Computed values

rock-salt BaS in Fm-3m, -0.75% biaxial strain in the (111) plane
functional: DFT-PBEsol
ν (Hill average): 0.269
aggregate compressional wave velocity V_P: 4.332 km s⁻¹
speed of sound (shear waves, polycrystal): 2.435 km s⁻¹
Θ_D (elastic): 255.0 K

B1 thallous chloride
functional: DFT-PBE
ν (Hill average): 0.331
measured: TlCl (CsCl type, Pm-3m): Poisson's ratio = 0.33 (300 K, Hill average from single-crystal constants, ultrasonic pulse)

indium(III) phosphide
functional: DFT-PBEsol
ν (Hill average): 0.292
aggregate compressional wave velocity V_P: 4.777 km s⁻¹
speed of sound (shear waves, polycrystal): 2.591 km s⁻¹
Θ_D (elastic): 292.8 K
measured: Poisson's ratio = 0.37 (zincblende, single crystal, 300 K, stress and strain within (111) plane, derived from measured elastic constants, ultrasound velocity), longitudinal speed of sound = 5.13 km/s, transverse speed of sound = 3.08 km/s, Debye temperature = 321 K

PbLu3C in Pm-3m, No. 221
functional: DFT-PBEsol
ν (Hill average): 0.195
aggregate compressional wave velocity V_P: 3.964 km s⁻¹
speed of sound (shear waves, polycrystal): 2.440 km s⁻¹
Θ_D (elastic): 290.5 K

antifluorite sodium selenide
functional: DFT-PBEsol
ν (Hill average): 0.248
aggregate compressional wave velocity V_P: 4.131 km s⁻¹
speed of sound (shear waves, polycrystal): 2.391 km s⁻¹
Θ_D (elastic): 266.8 K

galena (lead sulphide)
functional: DFT-PBEsol
ν (Hill average): 0.268
aggregate compressional wave velocity V_P: 3.678 km s⁻¹
speed of sound (shear waves, polycrystal): 2.071 km s⁻¹
Θ_D (elastic): 232.5 K
measured: Poisson's ratio = 0.28 (rock salt, ultrasonic sound velocity), longitudinal speed of sound = 3460 m/s (NaCl type), transverse speed of sound = 1900 m/s (300 K, ultrasonic pulse-echo), Debye temperature = 220 K (calorimetric, average over 20-260 K)

cubic aluminium phosphide
functional: DFT-PBEsol
ν (Hill average): 0.275
empirically estimated Vickers hardness: 6.947 GPa
aggregate compressional wave velocity V_P: 7.931 km s⁻¹
speed of sound (shear waves, polycrystal): 4.421 km s⁻¹
Θ_D (elastic): 536.0 K
measured: Knoop hardness = 500 kgf/mm², or 4.9 GPa (zincblende), Debye temperature = 687 K (300 K)

indium(III) antimonide, at 6 GPa
functional: DFT-PBEsol
ν (Hill average): 0.367
aggregate compressional wave velocity V_P: 3.933 km s⁻¹
speed of sound (shear waves, polycrystal): 1.805 km s⁻¹
Θ_D (elastic): 192.5 K
measured: InSb (F-43m) at ambient pressure: longitudinal speed of sound = 3.7 km/s, transverse speed of sound = 1.91 km/s (293 K), Debye temperature = 203 K; InSb (sphalerite, F-43m) at ambient pressure: Poisson's ratio = 0.27

B3 beryllium telluride
functional: DFT-PBEsol
ν (Hill average): 0.225
aggregate compressional wave velocity V_P: 4.724 km s⁻¹
speed of sound (shear waves, polycrystal): 2.816 km s⁻¹
Θ_D (elastic): 330.7 K

c-boron nitride, -1% biaxial strain in the (111) plane
functional: DFT-PBEsol
ν (Hill average): 0.133
aggregate compressional wave velocity V_P: 16.27 km s⁻¹
speed of sound (shear waves, polycrystal): 10.59 km s⁻¹
Θ_D (elastic): 1928 K
measured: unstrained BN (cubic, F-43m): Poisson's ratio = 0.12 (polycrystal, 298 K), longitudinal speed of sound = 16365 m/s, or 16.365 km/s (polycrystal, sintered single-phase compact); unstrained BN (zinc blende, F-43m): transverse speed of sound = 10780 m/s (average calculated from measured elastic moduli); unstrained BN (zincblende, F-43m): Debye temperature = 1700 K (derived from infrared spectrum, infrared spectroscopy)

rock-salt lead(II) telluride
functional: DFT (LDA)
ν (Hill average): 0.249
aggregate compressional wave velocity V_P: 3.211 km s⁻¹
speed of sound (shear waves, polycrystal): 1.855 km s⁻¹
Θ_D (elastic): 192.0 K
measured: Poisson's ratio = 0.26, longitudinal speed of sound = 2910 m/s (300 K, ultrasonic pulse-echo), transverse speed of sound = 1610 m/s, or 1.61 km/s (300 K, ultrasonic pulse-echo), Debye temperature = 125 K (cubic, single crystal)

magnesia, -1.2% biaxial strain in the (111) plane
functional: DFT-PBEsol
ν (Hill average): 0.192
aggregate compressional wave velocity V_P: 9.762 km s⁻¹
speed of sound (shear waves, polycrystal): 6.026 km s⁻¹
Θ_D (elastic): 945.0 K
measured: unstrained MgO (Fm-3m): Poisson's ratio = 0.175, Debye temperature = 945 K (300 K, from elastic constants); unstrained MgO (periclase, Fm-3m): transverse speed of sound = 6.01 km/s (298 K, isotropic average from elastic moduli); unstrained MgO (rock salt, Fm-3m): longitudinal speed of sound = 9.71 km/s (polycrystal)

half-Heusler PdLuSb in F-43m, No. 216
functional: DFT-PBEsol
ν (Hill average): 0.293
aggregate compressional wave velocity V_P: 4.122 km s⁻¹
speed of sound (shear waves, polycrystal): 2.230 km s⁻¹
Θ_D (elastic): 263.6 K

GaCr3 in Pm-3n, No. 223
functional: DFT-PBEsol
ν (Hill average): 0.270
aggregate compressional wave velocity V_P: 7.186 km s⁻¹
speed of sound (shear waves, polycrystal): 4.035 km s⁻¹
Θ_D (elastic): 589.6 K

AlKSi in F-43m, No. 216
functional: DFT-PBEsol
ν (Hill average): 0.323
aggregate compressional wave velocity V_P: 5.245 km s⁻¹
speed of sound (shear waves, polycrystal): 2.685 km s⁻¹
Θ_D (elastic): 307.6 K

baddeleyite-type hafnium dioxide
functional: DFT-PBEsol
remark: doubtful
ν (Hill average): 0.280
aggregate compressional wave velocity V_P: 5.760 km s⁻¹
measured: HfO2 (phase not stated): Poisson's ratio = 0.2

rock-salt rubidium iodide in Fm-3m, No. 225
functional: DFT-PBEsol
ν (Hill average): 0.294
aggregate compressional wave velocity V_P: 2.229 km s⁻¹
speed of sound (shear waves, polycrystal): 1.204 km s⁻¹
Θ_D (elastic): 109.6 K
measured: Poisson's ratio = 0.31 (polycrystal, 298 K), longitudinal speed of sound = 2.24 km/s (B1, polycrystal), transverse speed of sound = 1.198 km/s (298 K), Debye temperature = 115 K (NaCl type)